Calculated properties

titanite-type AlCaFO₄Si by a hybrid's calculation of manganese's light (HSE06 ΔSCF on r²SCAN+U's structure, scaled to measurement) => Eem(Mn²⁺) 2 eV
Sr2MgTeO6 (I4/m) by a hybrid's calculation of manganese's light (HSE06 ΔSCF on r²SCAN+U's structure, scaled to measurement) => Eem(Mn²⁺) 1.968 eV
PbMgI4 (P2/m) by a hybrid's calculation of manganese's light (HSE06 ΔSCF on r²SCAN+U's structure, scaled to measurement) => Eem(Mn²⁺) 1.86 eV
CaF₆Zn₂ (Pbcn), ion: Mn2+, site: Zn by a hybrid's calculation of manganese's light (HSE06 ΔSCF on r²SCAN+U's structure, scaled to measurement) => Eem(Mn²⁺) 2.122 eV